Simulation summary

scandium nitride [P63/mmc], started as P-3m1
functional: PBEsol
computed band gap: 0.00 eV
experiment: ScN (Fm-3m): band gap = 0.9 eV

W2CrN3 [P-6m2]
functional: PBEsol
remark: not the ground state
net magnetic moment: 0.29 μB per atom

HfReS2Te2 [Imm2], -2% biaxial strain in the (001) plane
functional: PBE
volume: 24.5 Å³ per atom

Mn2PBr [R3m]
functional: rev-vdW-DF2
net magnetic moment: 0.49 μB per atom

Mg2Zn2SeTe3 [R3m]
functional: PET-OMAD-S (machine-learned potential)
bulk modulus: 43 GPa

MoPt2Si3 [Pmc21]
functional: PBEsol
volume: 14.5 Å³ per atom
experiment: volume = 14.57 Å³/atom (293 K, diffraction)

NbWSe4 [P-6m2], -3% uniaxial strain along [1-100]
functional: r2SCAN+rVV10
mean transverse strain: 0.687 %

MoAg6 [Fm-3m], -0.5% uniaxial strain along [111]
functional: PBE
density of states within about 0.2 eV of the Fermi level: 0.463 states/eV per atom
spin polarisation near the Fermi level: -3.77 %
largest spin moment on one atom: 3.072 μB

NaCuB2Te4 [I422], at 4 GPa
functional: PBEsol
density of states within about 0.2 eV of the Fermi level: 0.138 states/eV per atom

NiCu [Cmmm]
functional: PBE
mean Fermi velocity: 3.393 10⁵ m/s

Ga3AlO6 [Cm], +1.6% uniaxial strain along [010], other dimensions held
functional: PBE
mean electron effective mass: 0.26 electron masses

m-zirconia, +3% biaxial strain in the (001) plane
functional: PBE
remark: doubtful
mean electron effective mass: 1.70 electron masses

zincblende zinc sulfide
functional: PBEsol
computed smallest direct gap: 2.082 eV
experiment: band gap = 3.6 eV (sphalerite)

LiPb [Fd-3m]
functional: r2SCAN
density of states within about 0.2 eV of the Fermi level: 0.393 states/eV per atom
mean Fermi velocity: 6.524 10⁵ m/s

BeHgZn2S4 [P3m1]
functional: MACE-MPA-0 (machine-learned potential)
bulk modulus: 68 GPa

Hf5C2N3 [R-3m]
functional: optB88-vdW
density of states within about 0.2 eV of the Fermi level: 0.227 states/eV per atom